First-principles data

- MnP-type GePd (Pnma): DFT (PBEsol) crystallographic density Dx 9.390 g cm⁻³, mean NN distance 2.487 Å, lattice parameter along the a axis 5.738 Å, cell length b 3.553 Å, unit cell dimension c 6.211 Å, average nearest-neighbor distance at the 10-coordinate Pd site 2.722 Å; vs expt.: a = 5.782, b = 3.481, c = 6.259 Å (diffraction, on the paper's own axes)